Computed values

At the DFT (r2SCAN) level, CrSb2 in Fdd2 (+3% biaxial strain in the (010) plane, other dimensions held) shows a magnetization M of 0.00 μB per atom. As measured, unstrained CrSb2 (I4/mcm) has a saturation moment per atom of 0.4 μB (saturation moment).
At the DFT (PBEsol) level, Mn5FeSn2 in Amm2 shows a magnetization M of 1.21 μB per atom.
According to optB88-vdW, BaCrSb2 in I4/mmm (under 6 GPa) has a magnetization M of 0.00 μB per atom.
According to WC, L10 FePd has a magnetization M of 1.64 μB per atom. Experiment gives FePd (alloy, Fm-3m) a saturation moment per atom of 1.685 μB (magnetic induction).
At the DFT (r2SCAN) level, Cr2GaAs in P2_1 shows a magnetization M of 0.89 μB per atom.
According to vdW-DF-C09, KRbCr2O3 in R-3m has a magnetization M of 0.96 μB per atom.
At the AM05 level, C15 ZrMn2 in Fd-3m shows a magnetization M of 0.49 μB per atom.
At the DFT (PBE) level, MnCuAg2 in P4/mmm (remark: not the ground state) shows a magnetization M of 1.01 μB per atom.
At the DFT (PBEsol) level, PbCaFe2O6 in P4/mmm shows a magnetization M of 0.71 μB per atom.
According to r2SCAN+rVV10, Fe2CoPd in P4/mmm has a magnetization M of 1.98 μB per atom.
At the DFT (r2SCAN) level, CrO in P4_2/mmc ((001)-plane biaxial strain: +1.6%, cell clamped out of plane) shows a magnetization M of 0.00 μB per atom.
At the DFT (r2SCAN) level, YBiMn2O6 in R3 shows a magnetization M of 0.80 μB per atom.
At the DFT (r2SCAN) level, Mg3FeSi2O8 in Pmc2_1 shows a magnetization M of 0.29 μB per atom.
At the DFT (r2SCAN) level, cubic CaRuO3 in Pm-3m (remark: doubtful) shows a magnetization M of 0.41 μB per atom.
At the DFT (r2SCAN) level, TiTaCo8Cu2 in R3m (-3% uniaxial strain along [0001]) (remark: doubtful) shows a magnetization M of 0.85 μB per atom.
According to PBE+U, Li8Cu3Cr2O10 in P1 has a magnetization M of 0.04 μB per atom.